According to r2SCAN, La4CoSn8 (space group Pmm2) has a bulk modulus of 56 GPa.

According to r2SCAN+rVV10, Bi2SbTe (space group R-3m) has a bulk modulus of 57 GPa.

According to r2SCAN, W2Si (space group Fddd) has a bulk modulus of 300 GPa.

According to r2SCAN, BaAg2SiTe4 (space group I222) has a bulk modulus of 27 GPa.

According to r2SCAN, Ti2N (space group P-31m) has a bulk modulus of 212 GPa.

At the r2SCAN level, TiGe (space group Pnma) shows a bulk modulus of 136 GPa.

At the r2SCAN level, LiCo5Al6 (space group P-3m1) shows a bulk modulus of 168 GPa.

At the r2SCAN level, Hf2Ag (space group I4/mmm) shows a bulk modulus of 121 GPa.

At the r2SCAN level, Sr2Pt3O8 (space group C2/m) shows a bulk modulus of 125 GPa.

At the r2SCAN level, Al2SnO5 (space group Cmcm) shows a bulk modulus of 187 GPa.

At the r2SCAN level, SmCuZnAs2 (space group P3m1) shows a bulk modulus of 85 GPa.

At the r2SCAN level, Nb2W3Mo2 (space group R-3m) shows a bulk modulus of 265 GPa.

At the r2SCAN+rVV10 level, Gd2HgO4 (space group C2/m) shows a bulk modulus of 121 GPa.

At the r2SCAN+U+rVV10 level, LiTiVO4 (space group Imma) shows a bulk modulus of 133 GPa.

Experiment gives ErVO4 (I41/a) a bulk modulus of 158 GPa (high-pressure powder XRD in methanol-ethanol). At the r2SCAN+rVV10 level, scheelite erbium vanadate shows a bulk modulus of 171 GPa.

According to r2SCAN+rVV10, Cd2Si2SbAs3 (space group C2) has a bulk modulus of 66 GPa.

At the r2SCAN level, Zr5Co4Ni (space group C2/m) shows a bulk modulus of 132 GPa.

At the r2SCAN level, BaAu2S2 (space group I41/amd) shows a bulk modulus of 39 GPa.

At the r2SCAN+rVV10 level, La3Pt8Ga3 (space group Immm) shows a bulk modulus of 139 GPa.

According to r2SCAN, Fe5Ga3Ge2 (space group Cmcm) has a bulk modulus of 123 GPa.

According to r2SCAN+rVV10, Nb2PdTe6 (space group C2/m) has a bulk modulus of 41 GPa.

At the r2SCAN level, scandium chromite (ScCrO3) (space group Pnma) shows a bulk modulus of 219 GPa.

At the r2SCAN level, Sc2SiS (space group R-3m) shows a bulk modulus of 86 GPa.

At the PBEsol level, Sr7Zr8Sb(BO3)16 (space group P-1) shows a bulk modulus of 105 GPa.

According to r2SCAN, In7AlP8 (space group F-43m) has a bulk modulus of 71 GPa.

At the r2SCAN level, MgTi2N3 (space group Pnma) shows a bulk modulus of 238 GPa.

At the r2SCAN+rVV10 level, HgSbP (space group P3m1) shows a bulk modulus of 38 GPa.

At the r2SCAN+D4 level, Bi2TeS2 (space group R3m) shows a bulk modulus of 32 GPa.

At the r2SCAN level, CsBiO2 (space group C2/c) shows a bulk modulus of 23 GPa.

According to r2SCAN+rVV10, CuMnInSe3 (space group Cm) has a bulk modulus of 61 GPa.

At the r2SCAN level, PdGeSb (space group P21/c) shows a bulk modulus of 101 GPa.

At the r2SCAN+rVV10 level, GdCuSb2 (space group P4/nmm) shows a bulk modulus of 77 GPa.